Calculated properties

InGa3Sb3As7 (R3m) | PET-MAD-S 1.6 (machine-learned potential) | average volume per atom 29 Å³/atom
phenanthrene (C14H10), pressure: 1.5 GPa | r²SCAN+D3(BJ) | average volume per atom 9 Å³/atom [experiment: C14H10 (P21) at ambient pressure: volume 10.09 Å³/atom (diffraction)]
W2V2STe7 (P3m1), (0001) in-plane biaxial strain of +2% | r²SCAN+rVV10 | average volume per atom 26 Å³/atom
Pt4B (R-3m) | PET-OMAD-S (machine-learned potential) | average volume per atom 14 Å³/atom
Ti3TaC3 (Cmcm), (010) in-plane biaxial strain of -1.6% | GFN1-xTB (tight binding) | average volume per atom 10 Å³/atom
Cd4ZnS5 (I-4m2), (001) in-plane biaxial strain of -2.4% | PET-MAD-S 1.6 (machine-learned potential) | average volume per atom 24 Å³/atom
Ga8Pb (I4/mmm) | DFT (PBEsol) | average volume per atom 19 Å³/atom
IrCo4Ni2 (R3m), -3% biaxial strain in the (0001) plane | DFT (PBEsol) | average volume per atom 11 Å³/atom
NbMoSe4 (P-3m1), [11-20] axis strained uniaxially by +0.75% | r²SCAN+D3(BJ) | average volume per atom 21 Å³/atom
Sr2PbB3P3O15 (C2), +1% uniaxial strain along [100] | DFT (PBEsol) | average volume per atom 12 Å³/atom
Zr3PdNiCuAl3 (P-6), (11-20) in-plane biaxial strain of -0.75% | r²SCAN+rVV10 | average volume per atom 16 Å³/atom
MgCd3Se4 (R3m) | DFT (PBEsol) | average volume per atom 28 Å³/atom
neon (Ne) (P6_3/mmc), pressure: 1.5 GPa | BEEF-vdW | average volume per atom 16 Å³/atom
disilver oxide (Ag2O) (R-3m), (0001) in-plane biaxial strain of +3.6% | DFT (PBEsol) | average volume per atom 14 Å³/atom [experiment: unstrained Ag2O (Pn-3m): volume 17.98 Å³/atom (diffraction)]
stannous sulfide (SnS) (P6_3/mmc) | MACE-MPA-0 (machine-learned potential) | average volume per atom 25 Å³/atom [experiment: SnS (Pnma): volume 24.54 Å³/atom (diffraction)]
C18H4F4N4S4 (P-1), at 1 GPa | r²SCAN+rVV10 | average volume per atom 11 Å³/atom [experiment: C18H4F4N4S4 (P-1) at ambient pressure: volume 12.15 Å³/atom (93 K, diffraction)]
CoAgNi4Al8 (P2/m) | DFT (PBEsol) | average volume per atom 13 Å³/atom
potassium chloroaurate (KAuCl4) (P2_1/c), [010] axis strained uniaxially by +1.6% | PET-OMAD-S (machine-learned potential) | average volume per atom 28 Å³/atom [experiment: unstrained KAuCl4 (P21/c): volume 27.61 Å³/atom (diffraction)]
Rh4NiPtZn6 (I4/mmm) | MACE-MPA-0 (machine-learned potential) | average volume per atom 14 Å³/atom
MnSn2 (I4/mcm), +2.4% uniaxial strain along [001] | DFT (PBEsol) | average volume per atom 19 Å³/atom [experiment: unstrained MnSn2 (I4/mcm): volume 19.94 Å³/atom (157 K, diffraction)]
zirconium(IV) silicate (ZrSiO4) (R-3m) | DFT-LDA | average volume per atom 9 Å³/atom [experiment: ZrSiO4 (I41/amd): volume 10.94 Å³/atom (diffraction)]
Sr2Cu2HgO2Se2 (I4/mmm) | MACE-MPA-0 (machine-learned potential) | average volume per atom 19 Å³/atom
MgCdSc3Ag (I4/mmm), (110) in-plane biaxial strain of -1% | PET-MAD-S 1.6 (machine-learned potential) | average volume per atom 21 Å³/atom
Hf6VCrMn8 (I4/mmm) | r2SCAN meta-GGA (remark: doubtful) | average volume per atom 16 Å³/atom
Cd2STe (I-42d) | DFT (PBEsol) | average volume per atom 29 Å³/atom
magnesium zirconium trioxide (MgZrO3) (P4mm) | vdW-DF2 | average volume per atom 15 Å³/atom
HgCd3STe3 (R3m) | r2SCAN meta-GGA | average volume per atom 33 Å³/atom
Sc4C3 (I-43d), (110) in-plane biaxial strain of -1.6% | r2SCAN meta-GGA | average volume per atom 13 Å³/atom
IrO3 (R-3c) | r2SCAN meta-GGA | average volume per atom 11 Å³/atom
Sc3Au2Al2Zn2 (Cm) | HSE06 hybrid DFT | average volume per atom 18 Å³/atom
Si2CP4 (Aea2) | HSE06 hybrid DFT | average volume per atom 21 Å³/atom
SrCaMg2Cu4 (P4/mmm), [100] axis strained uniaxially by +2% | DFT (PBEsol) | average volume per atom 19 Å³/atom